{"compound": "monoclinic gallium aluminum oxide Ga3AlO6", "space_group": "P2_1/m", "lab value": "Al0.5Ga1.5O3 (alloy, monoclinic beta, C2/m): band gap = 5.15 eV (film, XPS energy loss onset)", "method": "HSE", "computed smallest valence-to-conduction band separation at the same k-point [eV]": 4.62, "computed band gap including spin-orbit coupling [eV]": 4.59, "D_calc [g/cc]": 5.41, "E_compound − E_competing phases [meV per atom]": 3}
{"compound": "monoclinic Ba3PtZrSe2S4", "space_group": "Cc", "method": "HSE", "computed smallest valence-to-conduction band separation at the same k-point [eV]": 2.44}
{"compound": "MnAl2SnN4", "space_group": "I-4", "method": "HSE", "computed smallest valence-to-conduction band separation at the same k-point [eV]": 2.15}
{"compound": "NH4Cd2ClF4", "space_group": "Pnma", "method": "r²SCAN", "computed smallest valence-to-conduction band separation at the same k-point [eV]": 3.59, "computed band gap including spin-orbit coupling [eV]": 3.56}
{"compound": "tetragonal thulium silver selenide TmAgSe2", "space_group": "P-42_1m", "method": "HSE", "remark": "4f levels left out", "computed smallest valence-to-conduction band separation at the same k-point [eV]": 1.86}
{"compound": "monoclinic tungsten molybdenum oxide WMoO6", "space_group": "P2_1/m", "method": "HSE", "computed smallest valence-to-conduction band separation at the same k-point [eV]": 3.62, "computed band gap including spin-orbit coupling [eV]": 2.64}
{"compound": "Ca6SnO8", "space_group": "Fm-3m", "method": "HSE", "computed smallest valence-to-conduction band separation at the same k-point [eV]": 4.94, "D_calc [g/cc]": 3.74, "E_compound − E_competing phases [meV per atom]": 3}
{"compound": "orthorhombic cesium nickel platinum arsenide Cs4NiPtAs4", "space_group": "Pnnm", "method": "HSE", "computed smallest valence-to-conduction band separation at the same k-point [eV]": 1.76, "computed band gap including spin-orbit coupling [eV]": 1.52}